| crystal | symmetry | case | experiment | functional | remark | calculated bandgap energy [eV] |
|---|---|---|---|---|---|---|
| KLaTi2O6 | Fm-3m | - | - | GW (G0W0 from PBEsol) | - | 3.01 |
| Cd4MgZnSe2Te4 | P3m1 | - | - | GLLB-SC | - | 1.26 |
| Mg4SSeTe2 | Pm | - | - | GGA-PBEsol | - | 2.05 |
| MgBe3O4 | Cm | (010) surface, film 7.1 angstroms in thickness | - | PBE0@PBE | - | 6.29 |
| rock-salt LiCl | Fm-3m | (110) surface, 5.4 Å film | bulk LiCl (NaCl structure, Fm-3m): band gap 9.3 eV | rSCAN | - | 5.27 |
| HfZrS4 | C2/m | - | - | PBE+D3(BJ) | - | 0.72 |
| SnGe2N4 | P21/m | - | - | GGA-PBEsol | - | 0.87 |
| wurtzite cadmium(II) telluride | - | (10-10) surface, film 12.1 angstroms in thickness | CdTe (wurtzite, P63mc): band gap 1.53 eV (nanostructure, micro-photoluminescence) | PBE0@PBE | - | 2.54 |
| Mo2Se3Te | Pmc21 | sheet, layer number N = 1 | Mo2Se3Te (alloy, P63/mmc): optical gap 1.42 eV (1 layer, photoluminescence peak) | GGA-PBE | - | 1.37 |
| Mg2Co | P6222 | - | - | RPBE | - | 0.00 |
| potassium fluoride | Fm-3m | (110) surface, film 3.8 angstroms in thickness | bulk KF (Fm-3m): band gap 10.8 eV | PBE+D3(BJ) | - | 4.81 |
| SnSiO4 | I41/amd | (110) surface, film 9.3 angstroms in thickness | - | DFT-LDA | - | 1.51 |
| hafnium titanate | Pc | (010) surface, film 10.5 angstroms in thickness | HfTiO4 (orthorhombic, Pbcn): optical gap 3.42 eV (film, annealed, indirect allowed transition, XPS Hf:Ti 0.38:0.62, optical absorption) | LAK | doubtful: the cells may differ in a second way, such as a distortion that only some of them made, so their differences needn't come from the stated change | 3.73 |
| Li7AgAuN3 | R3m | - | - | r²SCAN | - | 0.69 |
| Li2AgAlN2 | Pmn21 | - | - | HSE06@PBE | - | 1.41 |
| La2TaAsO8 | Cm | - | - | GGA-PBEsol | - | 2.20 |
| Tl | P63/mmc | (11-20) surface, 8.6 Å film | bulk Tl (P63/mmc): band gap 0 eV (a metal, no gap) | WC | - | 0.00 |
| tantalum(IV) carbide | - | (110) film, ≈8 Å thick, Ta → Ti substitution at the outermost Ta sites | - | GGA-PBEsol | - | 0.00 |
| CdI2-type nickel(IV) oxide | - | sheet, layer number N = 1 | - | LDA (VWN) | - | 1.20 |
| M'-type lutetium orthotantalate | - | (010) surface, film 5.4 angstroms in thickness | - | GGA-PBE | - | 4.70 |
| ferroelectric LiNbO3 | R3c | - | optical gap 3.8 eV (single crystal, approximate, absorption edge at 330 nm) | GGA-PBEsol | - | 3.33 |
| BaMgSi | P4/nmm | (100) surface, film 9.2 angstroms in thickness | - | r²SCAN | doubtful: the gap is so narrow that the bands may be crossed or inverted | 0.12 |
| BiSb3Te6 | Pm | sheet, layer number N = 1 | bulk BiSb3Te6 (alloy, R-3m): band gap 0.17 eV (FTIR absorption edge) | PBE+D3(BJ) | - | 0.80 |
| orthorhombic zinc germanium dinitride | Pna21 | (100) surface, film 5.5 angstroms in thickness | bulk ZnGeN2 (Pna21): band gap 3.4 eV (photoluminescence) | PBE+D3(BJ) | - | 1.48 |